| Formula | Symmetry | observed | Theory | Volume [Å³/atom] |
|---|---|---|---|---|
| PdNiB | Pmn2_1, No. 31 | - | PBE | 11.4 |
| ordered Cd0.6Hg0.4Se | I-4m2, No. 119 | - | Stillinger-Weber (force field) | 27.9 |
| In8AlGaP6As4 | P1, No. 1 | - | PBE+D3(BJ) | 25.7 |
| zinc-blende GaP | - | volume 20.24 Å³/atom (diffraction) | LDA | 19.7 |
| SnSi3 | P3m1 | - | GFN1-xTB (tight binding) | 24.1 |
| Sn2Ge2S3Te | Pm, No. 6 | - | rev-vdW-DF2 | 24.9 |
| ordered PtGe0.5Si0.5 | Pmc2_1, No. 26 | - | PBE | 16.1 |
| RbLi2I3 | Immm | - | PBE | 36.4 |